Formula  Symmetry  Case  Functional  Cell volume per atom [Å³ per atom]  measured
rutile TiO2  -  +1.5% uniaxial strain along [001]  GFN1-xTB (tight binding)  9.3  unstrained TiO2 (P42/mnm): volume = 10.41 Å³/atom (diffraction)
InGaAl3As5  R3m  +0.75% biaxial strain in the (0001) plane  DFT (PBE)  25.0  -
AuPd3Sn4  C2/m  -  PET-OMat-S (machine-learned potential)  21.4  -
GaAlN2  Cm  -1% biaxial strain in the (010) plane  DFT (PBE)  11.0  -
HfTaAlC  P-3m1  P-3m1 order with 0% unlike pairs  DFT (PBE)  15.5  -
ordered MoSe0.5Te1.5  P3m1  -2% uniaxial strain along [0001]  rVV10  24.8  -
spinel CdCr2S4  -  -  DFT (PBE)  19.5  volume = 19.05 Å³/atom (diffraction)
ordered Sn0.5Si0.5O2  Pmma  -  DFT (LDA)  22.2  -
HfS2  Fd-3m  -1% biaxial strain in the (111) plane  DFT (PBE)  22.9  -
AgCuIn4  I422  +2% uniaxial strain along [001]  DFT (PBEsol)  20.5  -
Li4Tl2CS  R-3m  -  AM05  18.2  -
MgSc6HfO12  C2  -  DFT (PBE)  14.2  -